DFT results

At the r²SCAN+rVV10 level, rhombohedral TlSnF3 [R3m] shows a density ρ of 6.38 g/cm3, a formation energy with respect to competing phases of 67 meV/atom and a cohesive energy per atom of 3.89 eV per atom.

At the DFT (r2SCAN) level, tetragonal KPt2N [P4/mmm] shows a volume of 21.5 Å³ per atom.

According to DFT-PBEsol, cubic ThSi [Fm-3m] has an isochoric thermal pressure coefficient γ_V at room temperature calculated with PBEsol of 1.70 MPa/K.

In experiments on Na2TeO4 (Pbcn), the volume is 13.22 Å³/atom (diffraction). At the DFT (r2SCAN) level, Na2TeO4 [Pbam] shows a volume of 12.4 Å³ per atom.

Experiment gives Na2MoO4 (Fd-3m) a volume of 13.50 Å³/atom (298 K, diffraction). At the DFT (r2SCAN) level, orthorhombic Na2MoO4 [Fddd] shows a volume of 14.9 Å³ per atom.

According to DFT (r2SCAN), trigonal NaCaScF6 [P3] (non-spin-polarized) has a formation energy per atom of -3.96 eV per atom.

According to r²SCAN+rVV10, BaCuAs [P63/mmc] has a density ρ of 6.18 g/cm3, a formation energy with respect to competing phases of -43 meV/atom, a cohesive energy per atom of 4.05 eV per atom and a N(E_F) of 0.07 per eV per atom.

In the lab, InSe (R3m) shows a density of 5.59 g/cm³ (rhombohedral). At the optB86b-vdW level, γ-InSe [R3m] shows a density ρ of 5.42 g/cm3 and a formation energy with respect to competing phases of -16 meV/atom.

At the r²SCAN+D3 level, 1T-Ta2CS2 shows a volume of 15.9 Å³ per atom.

At the DFT (r2SCAN) level, trigonal NaTi2O3 [P-3m1] shows a net spin moment of 0.00 μB per atom.

According to linear response in PBEsol, B2 LuMg has an electron-phonon coupling strength of 0.39.

According to r²SCAN+U, tetragonal Li4MnOF4 [P4/nmm] has a formation energy per atom of -2.90 eV per atom.

At the an independent-particle absorption spectrum (r²SCAN, shifted to HSE06's gap) level, monoclinic GeNb2O6 [Cc] shows a birefringence at 589 nm of 0.215, a refractive index at 589 nm of 2.52 and a theoretical absorption onset offset E_onset − E_g of 0.06 eV.

According to an independent-particle absorption spectrum (r²SCAN, shifted to HSE06's gap), AlHS2 [Cc] (gap: HSE06, wavelength: 589, thickness: 500) has a theoretical absorption onset offset E_onset − E_g of 0.11 eV, a difference in optical absorption threshold between polarizations of 0.43 eV, an optical absorption coefficient α at 589 nm of 0.00 per μm, a photovoltaic efficiency limit for an absorber thickness of 500 nm of 0.0 %, a refractive index at 589 nm of 2.08 and a birefringence at 589 nm of 0.129.

At the r²SCAN+rVV10 level, orthorhombic Rb3Ge2I2Br5 [Fmm2] shows a theoretical minimum direct band gap of 1.30 eV.

According to r²SCAN+rVV10, CsSiPTe [P21/c] has a volume of 30.6 Å³ per atom.